* C16H8F6O6S2 (P-1, no. 2): r2SCAN+D3(BJ) mean atomic volume 11.1 Å³ per atom [experimental value: volume 11.34 Å³/atom (100 K, diffraction)]
* 2H-barium nickelate (P6_3/mmc, no. 194), (11-20) plane strained biaxially by +2%: vdW-DF3-opt2 mean atomic volume 13.6 Å³ per atom [experimental value: unstrained BaNiO3 (P63/mmc): volume 13.20 Å³/atom (diffraction)]
* Ba2Al2P2O (I4/mmm, no. 139): BLYP mean atomic volume 25.3 Å³ per atom
* Hf2TiCrN4 (Pmm2, no. 25), (100) plane strained biaxially by -1.6%: DFT-PBEsol mean atomic volume 10.1 Å³ per atom
* CuNCO (P2_1/m, no. 11), (001) plane strained biaxially by -1.5%: HSE06+D3 mean atomic volume 14.3 Å³ per atom
* chloroform (P6_3, no. 173), at 3 gigapascals: HSE06+D3 mean atomic volume 17.5 Å³ per atom
* MnNiS2 (P-4m2, no. 115): r2SCAN+rVV10 mean atomic volume 16.0 Å³ per atom
* Cd3ZnSTe3 (R3m): DFT-r2SCAN mean atomic volume 31.0 Å³ per atom